Crystal & Space group & Case & Functional & Remark & Result & experimental value \\
\hline
Cu1 Pt1 Ti2 & P4/mmm, tetragonal & - & PET-OMat-S (machine-learned potential) & - & formation energy from the elements -0.47 eV/atom & - \\
AlB5N6 & P3m1 & - & rev-vdW-DF2 & doubtful: it includes the strain energy of another functional's geometry & formation energy from the elements -0.90 eV/atom & - \\
Ba2CuTlO5 (Tl-1201) & - & biaxial ε_∥ = +2%, (001) plane & DFT-PBE & - & volume per atom 16.4 Å3/atom & unstrained Ba2CuTlO5 (P4/mmm): volume 15.71 Å³/atom (diffraction) \\
Ba2 O6 Ru1 Ti1 & P4/mmm, tetragonal & pressure: 4 GPa & DFT-PBE & doubtful & largest on-site spin moment 0.441 Bohr magnetons & - \\